Compound  Space group  Case  Theory  Remark  Result  observed
WPtS3Se  P3m1  -  r2SCAN+rVV10  -  cell volume per atom 19.4 Å3/atom  -
Hf2N  Pnnm  -  HISS  -  theoretical band gap E_g 0.00 eV  -
K2TeO4  I4/mmm  -  HSE06  -  theoretical band gap E_g 2.98 eV  -
La2Y2Sn2O  I4/mmm  -  r2SCAN  -  formation energy -1.57 eV atom⁻¹  -
AuGaSiSe4  I-4  -  r2SCAN+D3(BJ)  doubtful: it includes the strain energy of another functional's geometry  formation energy -0.43 eV atom⁻¹  -
ZrSiO4  Pnc2  on the lattice of TiSiO4  HISS+SOC  -  theoretical minimum direct energy gap 7.131 eV  -
SrTiO3  P21/m  -  r2SCAN  -  shortest Ti nearest-neighbour distance 1.753 angstrom; largest Ti–ligand distance in the first coordination shell 2.012 angstrom  -
V3In  Pm-3n  -  vdW-DF-C09  -  lowest zone-center optical phonon frequency (negative if imaginary) 77.95 1/cm  -
Co2PdSn4  R-3m  +2.25% biaxial strain in the (0001) plane, other dimensions held  HSE03  -  theoretical band gap E_g 0.00 eV  -
ZrPdAl  P63/mmc  -  PBEsol  -  cell volume per atom 17.3 Å3/atom  -
Y3GeTeSe  C2  -  PBEsol  -  DOS near E_F (about ±0.4 eV) 0.321 states/eV per atom; Γ-point frequency of the computational cell's topmost phonon branch 219.7 1/cm; enthalpy of mixing ΔH_mix from the Immm end members Y3GeTe2 and Y3GeSe2 18.28 meV atom⁻¹  -
Na2Li2SnO4  C2/m  -  PBEsol  without LO-TO splitting  highest Γ-point phonon frequency 586 1/cm  -
Ti3Fe2In  P4/mmm  -  N12  -  cell volume per atom 14.6 Å3/atom  -
Ta2NbSi2  P4/mbm  -  PBEsol  -  formation energy -0.63 eV atom⁻¹  -
ZnO  F-43m  -  PBEsol  -  cell volume per atom 11.8 Å3/atom  ZnO (P63mc): volume 11.90 Å³/atom (298 K, diffraction)
HfZrMoZn  P4mm  -  SCAN  -  DOS near E_F (about ±0.2 eV) 0.859 states/eV per atom; ⟨v_F⟩ 3.883 10⁵ m/s  -
ordered Zn0.25Cd0.75Se  P-43m  -  r2SCAN  -  Γ-point frequency of the computational cell's topmost phonon branch 212.7 1/cm  -
Ag5Si  P-62m  -  HISS+SOC  -  DOS near E_F (about ±0.2 eV) 0.270 states/eV per atom  -
GeS2  Fdd2  +0.8% axial strain in the [010] direction  HSE06  -  theoretical minimum direct energy gap 3.626 eV; strain energy 0.309 meV atom⁻¹; applied uniaxial stress (σ > 0 for tension) 0.429 GPa  -
Bi2ScAlO6  R3  +1.5% biaxial strain in the (0001) plane  r2SCAN+D3(BJ)  -  lowest zone-center optical phonon frequency (negative if imaginary) 72.24 1/cm; mean high-frequency relative permittivity 5.512; isotropically averaged refractive index n(λ → ∞) 2.348; optical anisotropy Δn (n_e − n_o) -0.067  -
double perovskite Sr2AlTaO6  Fm-3m  -  PBEsol  -  lowest zone-center optical phonon frequency (negative if imaginary) -48.99 1/cm  -
KMgRhCl6  P312  -  PBEsol  -  cell volume per atom 26.2 Å3/atom  -
Cs2AlH5  P4/mmm  -  AFQMC  -  cohesive energy 2.426 eV atom⁻¹  -
NaLuO2  P6_3/mmc  ε = +2% along [1-100], all other strain components zero  B1WC  -  theoretical minimum direct energy gap 4.867 eV  -